LDA predicts that gamma-germanium telluride has a theoretical band gap of 0.44 eV. Experiment gives GeTe (R3m) an optical gap of 0.8 eV (crystalline, approximate absorption edge, probably Burstein-shifted above the true gap).

PBE predicts that BaCaTi2O6 (space group Amm2) has a theoretical band gap of 2.12 eV.

HSE06@PBE gives ordered In0.75Ga0.25P (space group P-43m) (+1.2% isotropic strain within the (111) plane) a theoretical band gap of 1.14 eV. In experiments on In0.75Ga0.25P (P63mc), the band gap is 1.6 eV (nanostructure, 10 K, photoluminescence assigned to band-to-band emission).

PBE0@PBE predicts that InKS2 (space group R-3m) (with the lattice vectors of KLuS2) has a theoretical band gap of 3.25 eV.

LDA gives antimony telluride (space group R-3m) (uniaxial [11-20] strain of +1.5%, laterally clamped) a theoretical band gap of 0.00 eV. As measured, unstrained Sb2Te3 (layered quintuple-layer structure, R-3m) has a band gap of 0.2 eV (scanning tunneling spectroscopy).

r2SCAN+rVV10 gives NaH2As3O9 (space group P-1) (+1% biaxial strain in the (001) plane, other dimensions held) a theoretical band gap of 3.29 eV.

GFN1-xTB (tight binding) gives AlB3N4 (space group Imm2) (under 6 GPa) a theoretical band gap of 0.27 eV.

GW (G₀W₀@PBE) predicts that ZB gallium arsenide (-1.6% isotropic strain within the (001) plane) has a theoretical band gap of 0.70 eV. Measurements on unstrained GaAs (F-43m) find a band gap of 1.43 eV (bulk).

WC gives ScAlO3 (space group R3c) a theoretical band gap of 4.69 eV.

HSE06@PBE gives wurtzite boron nitride (+0.75% isotropic strain within the (0001) plane) a theoretical band gap of 6.64 eV. Experiment gives unstrained BN (hexagonal, P63/mmc) a band gap of 6.0 eV (direct).

r2SCAN predicts that GaScYN3 (space group Imm2) has a theoretical band gap of 1.36 eV.

SCAN predicts that SnZnNiCo (space group P4mm) (-2.4% isotropic strain within the (001) plane) has a theoretical band gap of 0.00 eV.

BLYP gives TaMn4Al8 (space group I4/mmm) a theoretical band gap of 0.00 eV.

HSE06@PBE gives Ca2Mg4AsBi3 (space group Cm) a theoretical band gap of 1.01 eV.

PBEsol predicts that a 2D sheet of ordered Mo0.75W0.25S2 has a theoretical band gap of 1.64 eV.

HSE06@PBE predicts that AlGa2YN4 (space group Cm) has a theoretical band gap of 2.79 eV.